Calculated properties

Li2NiCr3O8 (space group R-3m) | r2SCAN meta-GGA | net magnetic moment: 0.6 μB/atom
FePdB2 (space group I-4m2, no. 119), using the FeCoB2 cell parameters | DFT (PBEsol) | net magnetic moment: 0.2 μB/atom
FeCo2Au4 (space group R-3m, no. 166) | DFT (PBE) | net magnetic moment: 0.9 μB/atom
Cu2F3 (space group R-3c) | WC | net magnetic moment: 0.2 μB/atom
L10 MnPd | LDA (VWN) | net magnetic moment: 0.0 μB/atom
Pt3Fe (space group Pm-3m, no. 221), using the Ni3Fe cell parameters | DFT (PBEsol) | net magnetic moment: 0.8 μB/atom; vs expt.: unstrained Pt3Fe (disordered fcc, Fm-3m): saturation moment per atom 1 μB (disordered by cold working, low temperature)
Sr2MnFeO6 (space group P4/mmm, no. 123), (100) in-plane biaxial strain of -0.8% | PW91 | net magnetic moment: 0.7 μB/atom
ZnFeCr4S8 (space group F-43m, no. 216) | DFT (PBEsol) (remark: not the ground state) | net magnetic moment: 1.1 μB/atom
CoAgAl2 (space group P4/mmm, no. 123), uniaxial strain ∥ [001]: +2% | DFT-LDA | net magnetic moment: 0.1 μB/atom
vanadium(III) chloride (space group R-3, no. 148), using the CrCl3 cell parameters | rev-vdW-DF2 | net magnetic moment: 0.5 μB/atom
Co3Ag (space group P-6m2) | r2SCAN meta-GGA | net magnetic moment: 1.3 μB/atom
Mn3Sn (space group P6_3/mmc, no. 194) | DFT (PBE) | net magnetic moment: 1.3 μB/atom
Sr2HfRuO6 (space group I4/m), on the lattice of Sr2TiRuO6 | DFT (PBEsol) | net magnetic moment: 0.2 μB/atom
Sr3V7B2 (space group P63/mmc) | DFT (PBE) | net magnetic moment: 0.3 μB/atom
EuAl4 (space group I4/mmm, no. 139) | rev-vdW-DF2+U | net magnetic moment: 1.4 μB/atom; vs expt.: saturation moment per atom 1.4 μB (tetragonal BaAl4-type, single crystal, 1.8 K, magnetisation isotherms up to 7 T)
MnCoPt6 (space group P4/mmm, no. 123) | DFT-LDA | net magnetic moment: 0.9 μB/atom